Calculated properties

At the r²SCAN level, PbFCl-type BaFBr shows an atomic volume of 25.4 A^3/atom. Measurements on it find a volume of 25.20 Å³/atom (diffraction).
According to AM05, MgBa3O4 (No. 194) has an atomic volume of 18.4 A^3/atom.
At the r²SCAN level, PbZnBeSiAs4 (No. 82) shows an atomic volume of 22.5 A^3/atom.
At the CHGNet 0.3.0 (machine-learned potential) level, SrPt5 (P6/mmm) (+2.4% biaxial strain in the (10-10) plane) shows an atomic volume of 19.7 A^3/atom. In experiments on unstrained SrPt5 (P6/mmm), the volume is 18.35 Å³/atom (diffraction).
At the MACE-MPA-0 (machine-learned potential) level, Ag2CO3 (P21/m) (at 10 GPa) shows an atomic volume of 11.7 A^3/atom. In the lab, Ag2CO3 (P21/m) at ambient pressure shows a volume of 12.57 Å³/atom (diffraction).
According to PET-OMat-S (machine-learned potential), Cu2SrSi2 (No. 139) has an atomic volume of 17.4 A^3/atom. Measurements on it find a volume of 17.64 Å³/atom (diffraction).
According to LDA, SO2 (No. 4) (under 1.5 GPa pressure) (remark: doubtful: it relaxed to a cell whose proportions differ from the given one's by over 8%) has an atomic volume of 13.8 A^3/atom. In experiments on SO2 (Aea2) at ambient pressure, the volume is 18.45 Å³/atom (143 K, diffraction).
According to PBEsol, rhombohedral Al4C3 ((10-10) plane strained biaxially by -3%) has an atomic volume of 11.0 A^3/atom. Experimentally, unstrained Al4C3 (R-3m) has a volume of 11.42 Å³/atom (diffraction).
At the GFN1-xTB (tight binding) level, Al8P7As (No. 216) shows an atomic volume of 21.4 A^3/atom.
According to CHGNet 0.3.0 (machine-learned potential), FeCo2Ga (Fm-3m) (-0.75% uniaxial strain along [111]) has an atomic volume of 11.7 A^3/atom. Measurements on unstrained FeCo2Ga (Fm-3m) find a volume of 11.80 Å³/atom (diffraction).
According to PET-MAD-S 1.6 (machine-learned potential), InAlAsBi (No. 17) has an atomic volume of 30.0 A^3/atom.
According to GFN1-xTB (tight binding), InGa2BAs4 (R3m) (-0.8% biaxial strain in the (0001) plane) has an atomic volume of 21.4 A^3/atom.